Calculated properties

crystal	symmetry	system	observed	method	remark	result
monoclinic Cd2LuSbO6	#12	-	-	PBEsol	-	volume per atom 12.7 Å³/atom
trigonal Ta2TiSi2C5	#156	P = 5 GPa	-	OFR2	-	mean density of states in a window of roughly ±0.2 eV centred on E_F 0.341 states/eV per atom
body-centered cubic Li	-	-	volume = 21.61 Å³/atom (293 K, diffraction)	LDA	-	volume per atom 19.2 Å³/atom
RbAg3Br6	Cmmm	on the lattice of RbAg3Cl6	-	PBEsol	-	mean density of states in a window of roughly ±0.2 eV centred on E_F 0.299 states/eV per atom
tetragonal PrSCl	#129	-	-	PBEsol	-	maximum local spin moment 1.924 μB
monoclinic Sc4Co2Sn5	#12	-	-	MACE-MPA-0 (machine-learned potential)	-	bulk modulus B 71 GPa
tetragonal Zr2MoSi2	#127	-	-	SG4	-	volume per atom 16.7 Å³/atom
cubic Fe2Al3Sn	#227	-	-	HISS	-	mean density of states in a window of roughly ±0.4 eV centred on E_F 0.343 states/eV per atom
orthorhombic LaTeO	#64	-	-	PBEsol	-	reflectivity R(λ = 589 nm) 38.16 %; real part of the complex refractive index at 193 nm 1.905; optical constant k at λ = 193 nm 1.752
tetragonal UCuAs2	#129	-	-	r2SCAN	-	calculated E_g 0.00 eV
cubic WCo4Al	#216	-	-	vdW-DF-cx	doubtful	maximum local spin moment 0.271 μB
orthorhombic YF3	#59	-	-	HSE06	-	calculated E_g 9.17 eV
rhombohedral KNaLiAg3P2	#160	cell parameters taken from KNaLiAu3P2	-	vdW-DF-cx	-	calculated E_g 0.45 eV
orthorhombic ordered Ta1.5Nb0.5WAg	#25	P = 12 GPa	-	rVV10	-	mean density of states in a window of roughly ±0.2 eV centred on E_F 0.807 states/eV per atom
tetragonal W3Al	#123	cell parameters taken from Nb3Al	-	r2SCAN	-	mean NN distance 2.835 Å; average of the 14 shortest interatomic distances from the W site 3.022 Å
orthorhombic Co5Al6	#71	under uniaxial strain of +1.6% in the [100] direction	-	r²SCAN+rVV10	-	mean density of states in a window of roughly ±0.4 eV centred on E_F 0.398 states/eV per atom
tetragonal RbMg4As3	#123	cell parameters taken from RbMg4Sb3	-	LDA	-	electron effective mass 0.10 m0
orthorhombic Pd2PtNiSi4	#38	-	-	PBEsol	-	mean density of states in a window of roughly ±0.2 eV centred on E_F 0.256 states/eV per atom
trigonal ordered Cs0.5Li0.5Ag2Bi	#156	-	-	MACE-MPA-0 (machine-learned potential)	without LO-TO splitting	maximum zone-center phonon frequency (no LO-TO splitting) 232 cm⁻¹
triclinic C6H2B2Cl2O4	#2	P = 2 GPa	-	HSE06+D3(BJ)	-	lowest q = 0 optical phonon frequency ν_opt (minus sign if imaginary) 74.72 cm⁻¹
rhombohedral Sb4S3	#166	biaxially strained by -1% in the (0001) plane	-	rev-vdW-DF2	-	volume per atom 25.9 Å³/atom
tetragonal Pt5AlGe	#123	-	-	LDA	-	ΔE_f -0.58 eV per atom
monoclinic C2As4O4Se3	#15	-	-	r²SCAN+D4	-	electron effective mass 1.42 m0
ε-TeI4	-	under uniaxial strain of +2.25% in the [001] direction	-	r²SCAN+D3(BJ)	-	volume per atom 43.2 Å³/atom